{"formula": "Ti7SnB12Sb", "sg": "P3m1", "xc": "DFT-r2SCAN", "volume [Å³/atom]": 10.8}
{"formula": "TaMoC", "sg": "P-3m1", "xc": "DFT-r2SCAN", "shear modulus [GPa]": 152, "Young's modulus [GPa]": 386}
{"formula": "Tl₄ZrTe₄", "sg": "R3̄, #148", "xc": "r2SCAN+rVV10", "volume [Å³/atom]": 33.4}
{"formula": "Cu2Be3O5", "sg": "I-4m2", "xc": "r2SCAN+U", "shear modulus [GPa]": 76, "Young's modulus [GPa]": 202}
{"formula": "Pb₂HfO₄", "sg": "P4₂/mbc, #135", "xc": "an optimally tuned hybrid (PBE-based)", "tuned share of exact exchange at short range [%]": 22.0, "spread of the Wannier function that it's tuned on [Å²]": 1.25}
{"formula": "ScBO₃", "sg": "C2/c, #15", "xc": "DFT-r2SCAN", "volume [Å³/atom]": 9.5, "observed": "ScBO3 (R-3c): volume 9.93 Å³/atom (diffraction)"}
{"formula": "Al₃TeS₂", "sg": "Cm, #8", "xc": "HSEsol", "energy of formation [eV/atom]": -0.81}
{"formula": "Ag₆Be₃Sn₂MoTe₁₁Br", "sg": "Cm, #8", "xc": "r2SCAN+rVV10", "density [g/cm³]": 5.89, "energy above competing phases [meV/atom]": 168, "cohesive energy [eV/atom]": 3.13}
{"formula": "MnP-type MoAs", "xc": "r2SCAN+rVV10", "volume [Å³/atom]": 16.1}
{"formula": "PtGe₂O₆", "sg": "Pbcn, #60", "xc": "DFT-r2SCAN", "energy of formation [eV/atom]": -1.36}
{"formula": "Sr₈Mn₇VSe₈O₄₈", "sg": "P312, #149", "xc": "r2SCAN+U", "volume [Å³/atom]": 12.6}
{"formula": "NaSr₃SiS₃", "sg": "Pban, #50", "case": "gap: HSE06, wavelength: 589, thickness: 500", "xc": "r2SCAN with independent particles and HSE06's gap", "spread of the onset of absorption between polarisations [eV]": 0.47, "absorption coefficient at 589 nm [per μm]": 1.38, "limiting solar efficiency of a film 500 nm thick [%]": 20.3, "electronic permittivity by independent particles": 5.41}
{"formula": "ordered In₀.₅Ga₀.₅N", "sg": "P4̄2₁m, #113", "xc": "DFT-r2SCAN", "bulk modulus [GPa]": 165}
{"formula": "CsTiTa₂S₆", "sg": "P6₃/mcm, #193", "xc": "DFT-r2SCAN", "net moment [μB/atom]": 0.00}
{"formula": "andalusite (Al₂SiO₅)", "xc": "DFT-HSE06", "net moment [μB/atom]": 0.00}
{"formula": "LiZn₅Ti₁₂O₃₀", "sg": "Cm, #8", "xc": "DFT-r2SCAN", "volume [Å³/atom]": 11.4}
{"formula": "Ni₃Rh₂O₆", "sg": "C2/m, #12", "xc": "r2SCAN+U", "volume [Å³/atom]": 10.3}
{"formula": "V₂OF₈", "sg": "C2/c, #15", "xc": "r2SCAN+U+rVV10", "barrier to sliding [meV/Å²]": 1.47}
{"formula": "Y₂ZrO₄F₂", "sg": "P3̄m1, #164", "xc": "r2SCAN+rVV10, harmonic", "lowest optical phonon at Γ (negative if imaginary) by r2SCAN [cm⁻¹]": 107, "highest phonon at Γ without the LO shift by r2SCAN [cm⁻¹]": 599, "lowest phonon among the waves that double the cell (negative if imaginary) by r2SCAN [cm⁻¹]": -30, "most imaginary phonon (negative, or 0 if there is none) by r2SCAN [cm⁻¹]": -30, "top of the phonon spectrum by r2SCAN [cm⁻¹]": 645}
{"formula": "TmTi₃₁C₃₂", "sg": "C2/m, #12", "case": "compare: mixture", "xc": "DFT-PBEsol", "remark": "4f levels left out", "volume in PBEsol [Å³ per atom]": 10.02, "formation energy in PBEsol [eV per atom]": -0.869}
{"formula": "CsLuSc2Hf2N6", "sg": "P-3m1", "xc": "DFT-r2SCAN", "shear modulus [GPa]": 101, "Young's modulus [GPa]": 251}
{"formula": "Cd4TaNb3O14", "sg": "R-3m", "xc": "DFT-r2SCAN", "volume [Å³/atom]": 12.7}
{"formula": "ScWB₂", "sg": "Cmcm, #63", "xc": "DFT-r2SCAN", "density [g/cm³]": 8.76, "energy above competing phases [meV/atom]": 169, "cohesive energy [eV/atom]": 6.60, "states at Fermi level [per eV per atom]": 0.35}
{"formula": "BiSc₃Ti₅O₁₆", "sg": "C2/m, #12", "case": "no spin", "xc": "DFT-r2SCAN", "density [g/cm³]": 4.36, "cohesive energy [eV/atom]": 6.58}